1. Ca3Pd2Ag7 in R-3m: PET-OMat-S (machine-learned potential) incompressibility 66 GPa
2. PtMoTi3 in Cmcm, no. 63, (001)-oriented surface, 8.8 Å film: DFT-LDA (remark: doubtful: it includes the strain energy of another functional's geometry) specific surface energy 2.57 J/m2
3. TaCsSBr4 in C2, no. 5: SCAN+rVV10 (remark: doubtful: it includes the strain energy of another functional's geometry) formation energy from the elements -1.51 eV per atom
4. copper(I) tetracyanoborate in P-43m, no. 215: revM11 theoretical largest spacing between adjacent energy levels near the Fermi level 10.60 eV, theoretical gap between the highest occupied and lowest unoccupied levels 10.60 eV
5. Zn5Cu4Ag in P4/mmm, no. 123: vdW-DF3-opt1 (remark: doubtful: it includes the strain energy of another functional's geometry) formation energy from the elements -0.08 eV per atom
6. AgCs2Cl7 in I4/mmm, no. 139, (010)-oriented surface, 7.6 Å film: DFT (PBEsol) electron affinity (EA) 5.84 eV
7. GaFeV3Se8 in R3m, no. 160, neutral missing selenium atom (next to 3 V), 26-atom cell, from the pure elements: PET-OMat-S (machine-learned potential) formation enthalpy 2.92 eV
8. AgTaS2 in P63/mmc, no. 194, neutral missing tantalum atom, 32-atom cell, from the pure elements: mBEEF (remark: doubtful: it includes the strain energy of another functional's geometry) formation enthalpy 4.30 eV
9. SnAgLu in P63mc, no. 186: r2SCAN meta-GGA a-axis length 4.655 Å, lattice parameter c 7.286 Å, ρ 9.755 g/cc, average nearest-neighbor distance 2.852 Å, minimum atomic pair distance r_min 2.786 Å [lab value: a = 4.635, c = 7.232 Å (Guinier X-ray powder diffraction)]
10. FeMn2B2 in P4/mbm, no. 127: DFT (PBEsol) near-Fermi-level density of states (DOS, window half-width ≈ 0.2 eV) 0.800 states/eV per atom, degree of spin polarisation around E_F 18.97 %, Hill shear modulus 172.5 GPa, Young's modulus (Voigt–Reuss–Hill average) 426.9 GPa, C11 487.2 GPa, C12 137.3 GPa
11. InZn3Ca2 in Cm, no. 8: r2SCAN meta-GGA a-axis length 10.70 Å, unit-cell parameter b 4.577 Å, lattice parameter c 7.408 Å, ρ 4.859 g/cc, average nearest-neighbor distance 2.806 Å, β (conventional cell) 132.5 degrees
12. Zn4Pt2Sr in P42/mnm, no. 136: DFT (PBEsol) incompressibility 102 GPa
13. rhombohedral lanthanum aluminate, boron substitutional on aluminum, 1 in 8: PET-OMat-S (machine-learned potential) substitution energy E_sub 3.75 eV
14. YLiB4H16 in P-42m, no. 111, neutral missing hydrogen atom (site 2 of 3), 44-atom cell: HSE06+D3(BJ) theoretical largest spacing between adjacent energy levels near the Fermi level 2.781 eV, theoretical gap between the highest occupied and lowest unoccupied levels 2.359 eV, total magnetic moment per cell 1 μB, largest local spin magnetic moment μ_spin 0.303 μB
15. Mg2Cd2ZnTe5 in I-4m2, neutral Zn vacancy, 50-atom cell: M05 (remark: doubtful) total magnetic moment per cell 2 μB
16. Y2CaO2 in I4/mmm, no. 139: DFT (PBEsol) near-Fermi-level density of states (DOS, window half-width ≈ 0.2 eV) 0.657 states/eV per atom, Hill shear modulus 23.74 GPa, Young's modulus (Voigt–Reuss–Hill average) 59.95 GPa, C11 103.3 GPa, C12 23.30 GPa, C13 20.49 GPa